Computed values

We ran DFT (PBE) on Br5 Li1 Na4 (I4/mmm, #139) and found that its energy of formation is -1.6 eV per atom.
We ran vdW-DF on Hf1 N2 Zr1 (P4/mmm, #123) and found that its energy of formation is -2.0 eV per atom.
When As1 In4 P3 (Amm2, #38) is calculated with DFT (PBE), the energy of formation is -0.2 eV per atom.
When Ge1 Pt2 Si1 (P2$_{1}$, #4) is calculated with PET-OMat-S (machine-learned potential), the energy of formation is -0.4 eV per atom.
We ran PET-OMat-S (machine-learned potential) on Ta1 W1 (R$\bar{3}$m, #166) and found that its energy of formation is 0.4 eV per atom.
When Al1 Ga1 Te3 (C2/m, #12) is calculated with PET-MAD-S 1.6 (machine-learned potential), the energy of formation is -0.4 eV per atom.
We ran DFT (PBE) on Mo1 Ta1 (Cmmm, #65) and found that its energy of formation is -0.1 eV per atom.
When Ge8 S1 Te7 (Pmmm, #47) is calculated with optB88-vdW, the energy of formation is -0.1 eV per atom.
When Hg2Mg4Se5Te (P3m1) is calculated with r2SCAN meta-GGA, the energy of formation is -1.0 eV per atom.
We ran DFT (PBEsol) on F2 I2 Pb1 Sr1 (R$\bar{3}$m, #166) and found that its energy of formation is -2.2 eV per atom.
When Nb2O5 (P21/m) is calculated with PBE+D3(BJ), the energy of formation is -2.6 eV per atom. In experiments on Nb2O5 (phase not stated), the formation enthalpy is -1905 kJ/mol (298 K).
We ran DFT (PBEsol) on corundum-type titanium(III) oxide (R$\bar{3}$c, #167) and found that its energy of formation is -3.0 eV per atom. In experiments on it, the formation enthalpy is -1520.9 kJ/mol (β, 298 K).
When Hf1 O4 Sn1 (Pmmn, #59) is calculated with DFT (PBE), the energy of formation is -2.4 eV per atom.
We ran DFT-LDA on PbSi4C3Ge2 (R3m) (remark: doubtful: it includes the strain energy of another functional's geometry) and found that its energy of formation is 0.1 eV per atom.
When Ag1 Ga1 Os2 Zn4 (R$\bar{3}$m, #166) is calculated with DFT (PBE), the energy of formation is 0.3 eV per atom.
We ran r2SCAN meta-GGA on CuSbS2 (R3m) and found that its energy of formation is -0.1 eV per atom. In the lab, CuSbS2 (Pnma) shows a formation enthalpy of -126.9 kJ/mol (powder, 298 K, EMF with a Cu+ solid electrolyte).